Computed values

We ran r2SCAN+rVV10 on F12 H24 N6 O12 S3 Sb4 (space group P3) and found that its volume per atom is 9.9 A^3/atom.
When CoP3 (space group Im-3) is calculated with HSE06, the volume per atom is 14.0 A^3/atom. When it is measured, the volume is 14.33 Å³/atom (diffraction).
We ran rev-vdW-DF2 on F4 Li1 Y1 (space group I41/a) and found that its volume per atom is 12.1 A^3/atom. Experimentally, it has a volume of 11.93 Å³/atom (diffraction).
When double perovskite La2MgTiO6 is calculated with BEEF-vdW, the volume per atom is 12.6 A^3/atom. Experiment gives it a volume of 12.10 Å³/atom (diffraction).
When Ge3 Ta5 (space group I4/mcm) is calculated with LAK, the volume per atom is 17.0 A^3/atom.
We ran r²SCAN on Ag1 Ti2 (space group I4/mmm) and found that its volume per atom is 17.1 A^3/atom.
We ran r2SCAN+D4 on Na3VB6O13 (space group P212121) and found that its volume per atom is 10.4 A^3/atom. In the lab, Na3VB6O13 (P212121) shows a volume of 10.77 Å³/atom (273 K, diffraction).
We ran r²SCAN on Br2 Hg3 Se2 (space group C2/m) and found that its volume per atom is 30.2 A^3/atom. Experiment gives it a volume of 28.79 Å³/atom (diffraction).
When AuCl3 (space group P21/c) is calculated with revTPSS (remark: it relaxed far from the starting structure), the volume per atom is 39.3 A^3/atom. Measurements on it find a volume of 26.81 Å³/atom (diffraction).
When columbite-type NiNb2O6 is calculated with r²SCAN, the volume per atom is 11.1 A^3/atom. In experiments on it, the volume is 11.16 Å³/atom (diffraction).
When S3 Ti1 (space group P21/m) is calculated with PBE0, the volume per atom is 20.1 A^3/atom. Experiment gives it a volume of 18.12 Å³/atom (293 K, diffraction).
We ran HSE06 on YBCO-124 (Ba2YCu4O8) and found that its volume per atom is 13.6 A^3/atom. When it is measured, the volume is 13.49 Å³/atom (295 K, diffraction).
When hexagonal Laves phase CaMg2 is calculated with LAK, the volume per atom is 28.1 A^3/atom. As measured, it has a volume of 28.62 Å³/atom (diffraction).
When cubic Fe3O4 is calculated with B3LYP, the volume per atom is 10.9 A^3/atom. When Fe3O4 (Fd-3m) is measured, the volume is 10.57 Å³/atom (diffraction).
We ran SCAN on Cr5 Ge3 (space group I4/mcm) and found that its volume per atom is 14.2 A^3/atom.
When Ba2GdInSe5 (space group Cmc21) is calculated with vdW-DF3-opt2, the volume per atom is 29.6 A^3/atom. In experiments on it, the volume is 29.57 Å³/atom (153 K, diffraction).
We ran RPBE on chalcopyrite AgGaSe2 (space group I-42d) and found that its volume per atom is 26.9 A^3/atom. Measurements on it find a volume of 24.26 Å³/atom (diffraction).
We ran RPBE on Cd1 Cs1 Se3 Y1 (space group Cmcm) and found that its volume per atom is 35.1 A^3/atom. In the lab, it shows a volume of 30.91 Å³/atom (153 K, diffraction).
We ran LAK on P1 Rb1 Se6 (space group Pca21) and found that its volume per atom is 31.5 A^3/atom. Experimentally, it has a volume of 28.92 Å³/atom (293 K, diffraction).
We ran SCAN on Nb2CAs MAX phase and found that its volume per atom is 14.3 A^3/atom.
We ran HSE06 on Cd1 Ge2 Na2 Se6 (space group Cc) and found that its volume per atom is 28.5 A^3/atom. Experiment gives it a volume of 27.11 Å³/atom (296 K, diffraction).
We ran SCAN on hexagonal YAlO3 and found that its volume per atom is 11.7 A^3/atom. Measurements on it find a volume of 12.34 Å³/atom (diffraction).
We ran optB88-vdW on full-Heusler Pd2HfIn and found that its volume per atom is 17.8 A^3/atom.
When Ag7 P3 Pb1 S12 (space group P21/c) is calculated with r2SCAN0 (remark: it relaxed far from the starting structure), the volume per atom is 22.2 A^3/atom. Measurements on it find a volume of 21.37 Å³/atom (293 K, diffraction).